Computed values

crystal  symmetry  case  method  cell volume per atom [Å³/atom]  experiment
InTaAs2Cl2  Pm  -  optB88-vdW  26.8  -
Hf₂TiVO₈  #6  +0.75% (010) biaxial strain  PET-OMat-S (machine-learned potential)  18.9  -
ScPb₂BiO₆  #225  -  AM05  14.1  -
Mn₂Co₂₁B₆  #225  -  PBE  9.7  -
BaFe₂P₂I₂  #71  under uniaxial strain of +1% in the [100] direction  PBEsol  25.8  -
osmium sesquisilicide (Os₂Si₃)  #60  +1.5% (001) biaxial strain  PBEsol  14.2  unstrained Os2Si3 (Pbcn): volume 13.74 Å³/atom (diffraction)
Sn3C2  R3m  -  LDA  19.1  -
Au₃Ag₂Cu₇  #115  -  PBEsol  13.7  -
Hf₃VCN₃  #107  -  PET-OMat-S (machine-learned potential)  11.4  -
Cd₂AsBr  #156  -  LDA  28.8  -
Hf₂ZrS₆  #164  -1.5% (0001) biaxial strain  PBE+D3(BJ)  21.1  -
ordered Sn₀.₂₅Ge₀.₆₂₅Si₀.₁₂₅  #156  -  PET-OMat-S (machine-learned potential)  26.5  -
Cs₃Cl₂Br  #71  -  PBEsol  42.9  -
FeB-type titanium monosilicide  -  under uniaxial strain of +2% in the [001] direction  PBE  15.1  -
GeSiO4  P63mc  -  MACE-MPA-0 (machine-learned potential)  19.2  -
8H-SiC  P63mc  +1% biaxial strain in the (0001) plane  MEAM (force field)  10.5  unstrained SiC (8-layer polytype, P63mc): volume 10.34 Å³/atom (diffraction)